First-principles data

| formula | symmetry | system | method | remark | result | observed |
|---|---|---|---|---|---|---|
| Sc₂GaN₃ | P3̄m1, #164 | -0.5% biaxial strain in the (0001) plane | PBE0-1/3 | - | theoretical smallest direct gap 4.533 eV | - |
| IO2F | Cc | - | HSE06+D3(BJ) | doubtful: it relaxed to a cell whose proportions differ from the given one's by over 8% | theoretical smallest direct gap 4.482 eV | - |
| alpha-GeTe | - | +0.5% uniaxial strain along [1-100] | HLE17 | - | theoretical smallest direct gap 1.155 eV | - |
| GaAsSiTe | P3m1, #156 | on the lattice of GaAsSiSe | evGW@r²SCAN | - | theoretical smallest direct gap 1.904 eV | - |
| MgGeTeO₆ | P312, #149 | - | DD-RSH-CAM | - | theoretical smallest direct gap 6.790 eV | - |
| MgCN₂ | P6₃/mmc, #194 | +4.5% shear strain between [1-100] and [0001] | HISS | - | theoretical smallest direct gap 6.120 eV | - |
| K₂SrMgP₂ | P4̄m2, #115 | on the lattice of K2CaMgP2 | hybrid DFT (HSE06) | - | theoretical smallest direct gap 2.359 eV | - |
| lithium niobite (LiNbO₂) | - | -1% biaxial strain in the (10-10) plane | hybrid DFT (HSE06) | - | theoretical smallest direct gap 2.353 eV; energy relative to the unstrained cell 2.327 meV/atom; mean in-plane stress, positive in tension -4.002 GPa | - |
| BaCN₂ | R3̄m, #166 | -0.5% biaxial strain in the (0001) plane | LC-ωPBE | - | theoretical smallest direct gap 10.35 eV | - |
| Ca3BAsO3 | P63/mmc | - | SCAN+rVV10 | - | theoretical smallest direct gap 2.807 eV | - |
| NaSrP | P-62m | - | GW (G0W0@PBEsol) | - | theoretical smallest direct gap 2.102 eV | - |
| Xe | P6₃/mmc, #194 | - | sX-LDA | - | theoretical smallest direct gap 6.825 eV | Xe (Fm-3m): band gap = 9.3 eV (exciton series limit in absorption and reflection) |
| Ge₁₃C | I4̄m2, #119 | +1% biaxial strain in the (001) plane | HISS | doubtful | theoretical smallest direct gap 0.375 eV | - |
| cubic antiperovskite Sr₃NSb | - | -3% biaxial strain in the (001) plane | hybrid DFT (HSE06) | - | theoretical smallest direct gap 0.714 eV | unstrained Sr3NSb (Pm-3m): band gap = 1.15 eV (powder, diffuse reflectance) |
| Ga2AlInAs3Sb | Cm | +1% biaxial strain in the (100) plane | hybrid DFT (HSE06) | - | theoretical smallest direct gap 0.831 eV | - |
| AlAs | P42/mnm | - | SCAN+rVV10 | - | theoretical smallest direct gap 1.885 eV | AlAs (zincblende, F-43m): smallest direct gap = 3.14 eV (300 K, transmission) |